Computed values

With PBE, we obtain for HfZr₃O₈ (No. 115) (+1% [110] uniaxial strain) a calculated band gap E_g of 4.09 eV.

With r2SCAN, we obtain for Sn₂ZrTiO₆ (No. 38) (ε_biax = -1.5% in the (001) plane) a calculated band gap E_g of 2.19 eV.

With LDA, we obtain for NaLiC₂ (No. 15) a calculated band gap E_g of 3.37 eV.

Calculations on SnSTe (No. 160) (lattice fixed to that of WSTe) with LDA yield a calculated band gap E_g of 0.00 eV.

With HSE06, we obtain for zinc-blende GaP (F-43m) a calculated band gap E_g of 2.28 eV. In the lab, it shows a band gap of 2.2 eV (p-type).

With LDA, we obtain for In₃AlP₂N₂ (No. 8) a calculated band gap E_g of 0.00 eV.

With PBE0, we obtain for half-Heusler TaFeSb a calculated band gap E_g of 2.35 eV. Experiment gives it a band gap of 0.53 eV (room-temperature FTIR reflectance).

With r2SCAN, we obtain for CsLiZnF₄ (No. 123) (at 6 GPa) a calculated band gap E_g of 4.74 eV.

With PBEsol, we obtain for Hf₃ZrO₈ (No. 38) (+1.6% [100] uniaxial strain) a calculated band gap E_g of 4.25 eV.

Calculations on Hf₄CN₃ (No. 12) (initial space group C2/m, form 1) with r2SCAN+rVV10 yield a calculated band gap E_g of 0.00 eV.

Calculations on cubic perovskite PbSnO₃ with r2SCAN+rVV10 yield a calculated band gap E_g of 2.33 eV. As measured, PbSnO3 (Fd-3m) has a band gap of 2.8 eV (powder, UV-vis diffuse reflectance).

With r2SCAN+rVV10, we obtain for K₂PbSnBr₆ (No. 123) (lattice fixed to that of K₂PbSnI₆) a calculated band gap E_g of 1.77 eV.

Calculations on SrFeNO₂ (No. 123) with PBE yield a calculated band gap E_g of 0.00 eV.

With PBEsol, we obtain for Hf₅ZrN₆ (No. 189) (+2.25% [0001] uniaxial strain) a calculated band gap E_g of 0.00 eV.

With r2SCAN, we obtain for rutile-type ZrO₂ (+2.4% biaxial strain parallel to (100), zero out-of-plane strain) a calculated band gap E_g of 3.90 eV. Experimentally, unstrained ZrO2 (P21/c) has a band gap of 5.5 eV.

Calculations on TiO2 (Pbcn) (on the lattice of GeO2) with HSEsol yield a calculated band gap E_g of 4.23 eV. In experiments on TiO2 (Pbcn), the band gap is 3.18 eV (powder, nanostructure, valence-loss EELS and UV-VIS diffuse reflectance).